Computed values

According to DFT (PBEsol), copper diphosphide in P2_1/c, no. 14 (uniaxially strained by +1.6% along [010]) has a volume of 16 Å³ per atom. In experiments on unstrained CuP2 (P21/c), the volume is 16.14 Å³/atom (diffraction).
According to DFT-LDA, L12 lanthanum tristannide (uniaxially strained by +1.5% along [001]) has a volume of 26 Å³ per atom. As measured, unstrained LaSn3 (Pm-3m) has a volume of 27.17 Å³/atom (diffraction).
According to DFT (PBE), barium ruthenium tin oxide (Ba2RuSnO6) in P4/mmm, no. 123 has a volume of 14 Å³ per atom.
At the DFT (PBE) level, MnCoPt3Pd3 intermetallic in P-4m2, no. 115 shows a volume of 15 Å³ per atom.
According to rev-vdW-DF2, PbSnO3 in P4mm has a volume of 14 Å³ per atom. Experimentally, PbSnO3 (Fd-3m) has a volume of 15.39 Å³/atom (diffraction).
At the DFT (PBE) level, titanium cobalt tin silicide (TiCo6Sn3Si3) in P3m1, no. 156 shows a volume of 14 Å³ per atom.
At the DFT (PBE) level, lithium copper oxide (Li3CuO3) in P4_2/mnm, no. 136 ((001)-plane biaxial strain: +1.5%) shows a volume of 10 Å³ per atom.
At the DFT (PBE) level, lanthanum platinum indium silicide (LaPtInSi2) in Pmm2, no. 25 (uniaxially strained by +1% along [100]) shows a volume of 21 Å³ per atom.
At the MACE-MPA-0 (machine-learned potential) level, hafnium niobium oxide (HfNbO4) in Pc, no. 7 shows a volume of 11 Å³ per atom.
According to DFT (PBE), Ir2CoSn7 intermetallic in I4/mmm, no. 139 has a volume of 21 Å³ per atom.
At the GFN1-xTB (tight binding) level, Ge3Si in P-3m1, no. 164 ((11-20)-plane biaxial strain: +1%) shows a volume of 24 Å³ per atom.
According to DFT (PBEsol), hafnium zirconium oxide (HfZr3O8) in I-42m, no. 121 ((110)-plane biaxial strain: +1.5%) has a volume of 11 Å³ per atom.
According to MACE-MPA-0 (machine-learned potential), lead strontium zirconium oxide (PbSrZr2O6) in Fm-3m, no. 225 has a volume of 15 Å³ per atom.
At the rSCAN level, C3Si in P-4m2, no. 115 ((001)-plane biaxial strain: +2%) shows a volume of 8 Å³ per atom.
At the GFN1-xTB (tight binding) level, tungsten disulphide in P6_3/mmc, no. 194 ((0001)-plane biaxial strain: +1.6%) shows a volume of 18 Å³ per atom. In experiments on unstrained WS2 (P63/mmc), the volume is 17.68 Å³/atom (diffraction).
According to PET-OMAD-S (machine-learned potential), Ti4Si3Ge in Cmmm has a volume of 14 Å³ per atom.